Calculated properties

Within r2SCAN+rVV10, Ba2GeSiO6 (#8) is found to have a mean atomic volume of 16.4 Å³ per atom.
Within r2SCAN+rVV10, antimony(III) fluoride (SbF3) (#40) is found to have a mean atomic volume of 15.5 Å³ per atom. Measurements on it find a volume of 16.76 Å³/atom (diffraction).
Within r2SCAN+rVV10, LiBCl4 (I-4) is found to have a mean atomic volume of 22.1 Å³ per atom.
Within r²SCAN, MgPdAs (#62) is found to have a mean atomic volume of 17.2 Å³ per atom.